Simulation summary

rSCAN gives Be substituting for Li in Li2O (Fm-3m) (1 in 32) (remark: doubtful: it includes the strain energy of another functional's geometry) a substitution energy E_sub of 3.12 eV.

r²SCAN gives Li_Zn (site 1 of 3) in HgTe6Zn5 (R3) (on 1 of 10 sublattice sites) an a-axis length of 7.537 Å, a length of lattice vector c of 21.67 Å, an average distance from the dopant site to its 4 nearest neighbors of 2.707 Å and a per-atom volume change ΔV/V0 of -0.014 %.

HSE gives CoNi5Pd2 (C2/m) a computed band gap of 0.00 eV.

PET-OMat-S (machine-learned potential) gives Se_Mo^{×} in MoSe4Te4W3 (P-6m2) (48-atom supercell, referenced to the pure elements) (remark: doubtful: it includes the strain energy of another functional's geometry) a defect formation enthalpy ΔHf of 4.20 eV.

r²SCAN gives the Al3Ca2Ir2 (001) surface (C2/m) (slab thickness = 12.8 Å) an average distance from each atom to its closest neighbor of 2.603 Å, a slab thickness between the outermost nuclei of 11.67 Å and a shortest interatomic distance d_min of 2.410 Å.

r²SCAN+rVV10 predicts that V_Pt^{×} in Ge4NiPt2 (R-3m) (28-atom supercell) has an average DOS within approximately ±0.4 eV of the Fermi level of 0.360 states/eV per atom.

r²SCAN gives Co substituting for Ge in TaGe2 (P3212) (1 in 18) an a-axis length of 4.941 Å, a length of lattice vector c of 6.770 Å, an average distance from the dopant site to its 10 nearest neighbors of 2.722 Å and a per-atom volume change ΔV/V0 of -0.773 %.

In experiments on undoped Bi2SeTe2 (kawazulite, rhombohedral tetradymite-type, R-3m), the band gap is 0.3 eV (single crystal, 295 K, infrared reflectance with Kramers-Kronig analysis). HSE06+D3(BJ) gives Zr_Bi in kawazulite (Bi2SeTe2) (on 1 of 14 sublattice sites) (remark: doubtful: the k-mesh, or the interpolation on it, may be too coarse) a computed width of the largest electronic gap close to EF of 0.951 eV.

GGA-PBEsol gives the Au2Ga2MgSr (10-10) surface (P-3m1) (slab thickness = 11.6 Å) a γ_surf of 1.19 J m-2.

HSE gives V_C^{×} (site 7 of 7) in C7Hf3Nb3Ta (Cm) (42-atom supercell) an average DOS within approximately ±0.4 eV of the Fermi level of 0.215 states/eV per atom.

PET-OMAD-S (machine-learned potential) predicts that Cs3La3STe5 (Cm) has a volume of 40.2 Å³ per atom.

PET-OMat-S (machine-learned potential) predicts that Se_P in AsMoP (C2/m) (on 1 of 12 sublattice sites) has a substitution energy E_sub of 0.67 eV.

r²SCAN gives Sb_Sn (site 2 of 3) in Ba2IrRh3Sn4 (P-4m2) (on 1 of 16 sublattice sites) a substitution energy E_sub of -0.26 eV.

GGA-PBEsol predicts that As4Ir4SeTe3 (R3) has a volume of 19.1 Å³ per atom.

WC predicts that a neutral Zn vacancy in Tl2ZnSiTe4 (I-42m) (32-atom cell, from the pure elements) (remark: doubtful: it includes the strain energy of another functional's geometry) has a defect formation enthalpy ΔHf of 2.19 eV.

BEEF-vdW predicts that Al3Pt2Sr2 (C2/m) has an average DOS within approximately ±0.2 eV of the Fermi level of 0.425 states/eV per atom.